{"compound": "Cs2MgH4 (cesium magnesium hydride)", "space_group": "#139", "method": "DFT-HSE06", "calculated direct band gap [eV]": 4.26}
{"compound": "LiYH4", "space_group": "Pban", "method": "DFT-HSE06", "calculated direct band gap [eV]": 3.67, "calculated energy gap including spin-orbit interaction [eV]": 3.29}
{"compound": "CuCdGaS3 (copper cadmium gallium sulfide)", "space_group": "#8", "method": "DFT-HSE06", "calculated direct band gap [eV]": 1.42}
{"compound": "Mg2Be6Te3Se5", "space_group": "P1", "method": "DFT-HSE06", "calculated direct band gap [eV]": 3.01}
{"compound": "In2TiTe4", "space_group": "I-4", "method": "DFT-HSE06", "calculated direct band gap [eV]": 1.34}
{"compound": "Ge4V4Re2O25", "space_group": "#2", "method": "DFT-HSE06", "calculated direct band gap [eV]": 5.17, "calculated energy gap including spin-orbit interaction [eV]": 5.11}
{"compound": "Li2ZnSnS4 (lithium zinc tin sulfide)", "space_group": "#12", "method": "r²SCAN+rVV10", "calculated direct band gap [eV]": 2.18, "lab value": "Li2ZnSnS4 (Pc): band gap = 2.87 eV (powder, diffuse reflectance)"}
{"compound": "CaCu2Se2 (calcium copper selenide)", "space_group": "#164", "method": "DFT-HSE06", "calculated direct band gap [eV]": 1.88}
{"compound": "RbY2InSe4 (rubidium yttrium indium selenide)", "space_group": "#166", "method": "DFT-HSE06", "calculated direct band gap [eV]": 2.71}
{"compound": "K3MoO4(OH)", "space_group": "Pnma", "method": "DFT-HSE06", "calculated direct band gap [eV]": 5.20, "calculated energy gap including spin-orbit interaction [eV]": 5.19, "D_calc [g/cc]": 2.57, "decomposition energy ΔEd (compound minus competing phases) [meV atom⁻¹]": -2}
{"compound": "Ga5Al3TiO14 (gallium aluminum titanium oxide)", "space_group": "#1", "method": "DFT-PBEsol", "calculated direct band gap [eV]": 2.93}
{"compound": "MgBeSi2P4", "space_group": "P21", "method": "DFT-HSE06", "calculated direct band gap [eV]": 2.12, "D_calc [g/cc]": 2.37}